DFT results

Formula  Symmetry  Functional  Result  observed
TlAuCl4  C2/c  r2SCAN, of the electrons alone, at long wavelengths  birefringence 0.271; optical refractive index 2.119  -
tetragonal AGS  -  r2SCAN, of the electrons alone, at long wavelengths  birefringence 0.067; optical refractive index 2.500  size of the birefringence = 0.053 (single crystal, negative (ne < no)), refractive index = 2.4 (chalcopyrite, mid-infrared)
TiReO5CN  Cm, #8  r2SCAN, of the electrons alone, at long wavelengths  birefringence 0.195; optical refractive index 2.187  -
scandium thiophosphate  P-1, #2  r2SCAN, of the electrons alone  birefringence 0.465; optical refractive index 2.331  -
Hg(CNO)2  R-3m  r2SCAN, of the electrons alone, at long wavelengths  birefringence 0.678; optical refractive index 1.756  -
bismuth orthotantalate  C2/c, #15  HSE06, of the electrons alone, at long wavelengths  birefringence 0.175; optical refractive index 2.257  -
MgKBr3  Cmcm, #63  r2SCAN, of the electrons alone  birefringence 0.025; optical refractive index 1.762  -
TaK3Se2S2  Fmm2, #42  r2SCAN, of the electrons alone, at long wavelengths  birefringence 0.030; optical refractive index 1.956  -
SrCs2Cl4  Pbam, #55  r2SCAN, of the electrons alone  birefringence 0.014; optical refractive index 1.563  -
Ca3GeBr2  Immm, #71  r2SCAN, of the electrons alone, at long wavelengths  birefringence 0.601; optical refractive index 2.778  -
PtNa2S2  C2/m, #12  r2SCAN, of the electrons alone, at long wavelengths  birefringence 0.951; optical refractive index 2.350  -
LuB3O6  Ibam  r2SCAN, of the electrons alone, at long wavelengths  birefringence 0.034; optical refractive index 1.765  -
AlNa2KF6  Fm-3m, #225  r2SCAN, of the electrons alone, at long wavelengths  birefringence 0.000; optical refractive index 1.342  -
RbB2F7  C2, #5  r2SCAN, of the electrons alone, at long wavelengths  birefringence 0.015; optical refractive index 1.313  -
Tl2Rb2I5Br3  P4mm, #99  r2SCAN, of the electrons alone, at long wavelengths  birefringence 0.898  -
GaGeSiP  R3m, #160  HSE06, of the electrons alone, at long wavelengths  birefringence 0.065; optical refractive index 3.300  -
NbTaO3Cl4  P1, #1  r2SCAN, of the electrons alone  birefringence 0.203; optical refractive index 1.976  -
PtK2P2  Cmcm, #63  r2SCAN, of the electrons alone, at long wavelengths  birefringence 1.416; optical refractive index 2.871  -
Cd2ZrF8·6H2O  C2/c, #15  r2SCAN, of the electrons alone, at long wavelengths  birefringence 0.013; optical refractive index 1.530  -
LuIn6P7S28  I-4  r2SCAN, of the electrons alone, at long wavelengths  birefringence 0.036; optical refractive index 2.293  -
tetragonal barium tin tetrafluoride  -  r2SCAN, of the electrons alone, at long wavelengths  birefringence 0.109; optical refractive index 1.760  -
TlAgZnTe2  I-4m2  r2SCAN, of the electrons alone  birefringence 0.050; optical refractive index 3.418  -
vanadia  P4/n, #85  r2SCAN, of the electrons alone, at long wavelengths  birefringence 0.499; optical refractive index 2.373  V2O5 (Pmmn): refractive index = 2.42
TaLiN2  I41/amd, #141  r2SCAN, of the electrons alone, at long wavelengths  birefringence 0.316; optical refractive index 3.152  -
LiRaBr3  I4/mcm  r2SCAN, of the electrons alone, at long wavelengths  birefringence 0.034; optical refractive index 1.870  -
cadmium silicon diphosphide  Pna21, #33  r2SCAN, of the electrons alone, at long wavelengths  birefringence 0.045; optical refractive index 3.080  CdSiP2 (I-42d): refractive index = 3.11 (at 1064 nm, along c, quoted index for the pump beam); CdSiP2 (chalcopyrite, I-42d): size of the birefringence = 0.051 (at 2066 nm, 300 K)
GaNaBrCl3  Cm, #8  r2SCAN, of the electrons alone, at long wavelengths  birefringence 0.046; optical refractive index 1.661  -
Hf2GeN2I4  Amm2, #38  r2SCAN, of the electrons alone  birefringence 0.670; optical refractive index 2.520  -
Rb2LiScB2O6  P-3m1, #164  HSE06, of the electrons alone, at long wavelengths  birefringence 0.098; optical refractive index 1.721  -
SnGaAgSe4  I-4, #82  r2SCAN, of the electrons alone, at long wavelengths  birefringence 0.017; optical refractive index 2.769  -
Li4Sr3CaAs4  P63mc  r2SCAN, of the electrons alone, at long wavelengths  birefringence 0.258; optical refractive index 2.772  -
Mg2Te3O8  C2/c, #15  HSE06, of the electrons alone, at long wavelengths  birefringence 0.239; optical refractive index 1.864  -